Calculated properties

Q: What does r²SCAN+rVV10 give for the tetragonal Ba3Sn2 (100) surface (P4/mbm)?
A: The surface energy is 0.60 J/m².

Q: What does r²SCAN0 give for monoclinic Ba24Sr11GaO36 (Pm) (remark: the magnetic order is undecided)?
A: The net magnetic moment is 0.01 μB per atom.

Task: estimate the DFT (r2SCAN) result for triclinic PrTi6As7O24 (P1).
Answer: volume 12.8 Å³ per atom

Task: estimate the DFT (r2SCAN) result for the orthorhombic Pd3Cu13 (011) surface (Amm2).
Answer: surface energy 1.78 J/m²

Task: estimate the DFT-PBEsol result for Ti8Nb2CrSb5 (I422).
Answer: bulk modulus 138 GPa

Task: estimate the DFT (r2SCAN) result for BiPd2O4 (P-1).
Answer: volume 12.9 Å³ per atom

Q: What does DFT (LDA) give for rhombohedral Hf3Zr5N8 (R-3m)?
A: The formation energy is -2.13 eV per atom.

Q: What does r²SCAN+rVV10 give for NbBS (R-3m)?
A: The exfoliation energy is 25.2 meV/Å².

Q: What does r²SCAN+rVV10, against HSE06's band edges give for interstitial Au in BiIn3S4 (Cc)?
A: The defect's deepest level, from the nearer band edge is 0.19 eV.

Task: estimate the r²SCAN+rVV10 result for monoclinic RbAgHfTe3 (P21/m).
Answer: volume 31.9 Å³ per atom
In experiments on RbAgHfTe3 (P21/m), the volume is 31.51 Å³/atom (diffraction).

Q: What does r²SCAN+rVV10 give for the β-NaAlO2 (110) surface?
A: The ionization potential is 4.00 eV.

Q: What does DFT (r2SCAN) give for the (201) surface of MnNi4Ga3 (P4/mmm)?
A: The surface energy is 1.67 J/m².

Task: estimate the DFT (r2SCAN) result for trigonal CrBe4Al (P-3m1).
Answer: volume 9.8 Å³ per atom

Task: estimate the r²SCAN+U result for rhombohedral Mn2FeTaO6 (R3).
Answer: swelling on filling with Li 6.7 %, mean voltage on filling with Li 1.71 V, energy above rivals once filled with Li 62 meV per atom, Li atoms taken up per formula unit 1 and mean binding energy of Li in the voids 1.71 eV

Task: estimate the DD-r²SCANH with spin-orbit coupling result for tetragonal MgSb2O6 (P42/mnm).
Answer: excess of the least direct gap over the band gap by DD-r2SCANH 0.00 eV

Q: What does DFT (r2SCAN) give for a neutral vacancy on the Ga sublattice (VGa) in orthorhombic CaAu2Ga (Pnma)?
A: The change of the net moment by a vacancy is 0.00 μB.

Q: What does hybrid DFT (HSE06) give for BaZn2O3 (Immm)?
A: The complexity factor of the electrons in HSE06 is 1, the electron mass in HSE06, in the lightest direction is 0.31 mₑ, the electron mass in HSE06, in the heaviest direction is 0.38 mₑ, the least vertical distance from the electrons' band to the next, near its edge, in HSE06 is 2.08 eV, the assured complexity factor of the electrons in HSE06 is 1 and the assured density-of-states mass of the electrons in HSE06 is 0.33 mₑ.

Q: What does RPBE give for the Co2Si-type Ni2Ge (100) surface?
A: The adsorption energy of whole NH3 in RPBE is -0.72 eV.

Task: estimate the the study of a defect (r²SCAN+rVV10, along one configuration coordinate) result for Ru on Ag's site in Ag2HgSiTe4 (I-42m).
Answer: width of the defect's emission band at half its height, at 300 K 0.20 eV and defect's Huang-Rhys factor 7.1

Q: What does DFT (r2SCAN) give for the tetragonal Mn2Fe5Al (001) surface (I4/mmm)?
A: The surface energy is 2.43 J/m².

Task: estimate the DFT (r2SCAN) result for trigonal Al15TiW8O48 (P312).
Answer: net magnetic moment 0.01 μB per atom

Q: What does DFT (r2SCAN) give for orthorhombic LuRuB2 (Pnma)?
A: The bulk modulus is 206 GPa.

Q: What does DFT (r2SCAN) give for Y2Ni21B6 (Fm-3m) (no spin)?
A: The formation energy is -0.31 eV per atom.

Q: What does DFT (r2SCAN) give for monoclinic ZrTa11Si24 (C2)?
A: The formation energy is -0.46 eV per atom.

Q: What does DFT (r2SCAN) give for monoclinic Cu2CdGeSeS3 (Cm)?
A: The density is 4.92 g/cm³, the energy above competing phases is 14 meV/atom and the cohesive energy is 3.51 eV/atom.

Task: estimate the r²SCAN+rVV10 result for AuSn2 (Pbca).
Answer: volume 24.2 Å³ per atom
Experiment gives it a volume of 23.72 Å³/atom (diffraction).

Task: estimate the DFT (r2SCAN) result for hexagonal GdYO2 (P63/mmc).
Answer: shear modulus 53 GPa and Young's modulus 136 GPa

Task: estimate the DFT (r2SCAN) result for tetragonal Li2TmPd2 (I4/mmm).
Answer: formation energy -0.62 eV per atom

Task: estimate the DFT (r2SCAN) result for trigonal Sr7YAl16Si16O64 (P-3).
Answer: volume 13.6 Å³ per atom

Task: estimate the DFT (r2SCAN) result for WC-type VN.
Answer: density 6.35 g/cm³, energy above competing phases -187 meV/atom, cohesive energy 6.07 eV/atom and states at Fermi level 0.10 per eV per atom
As measured, VN (Fm-3m) has a cohesive energy of 293 kcal/mol, or 6.35 eV per atom. As measured, VN (face-centred cubic, Fm-3m) has a density of 6.1 g/cm³.

Q: What does DFT (r2SCAN) give for Zr7NbO16 (P1)?
A: The formation energy is -3.59 eV per atom.

Task: estimate the HSE06+D3 result for tetragonal In7GaSb8 (P-4m2).
Answer: formation energy -0.13 eV per atom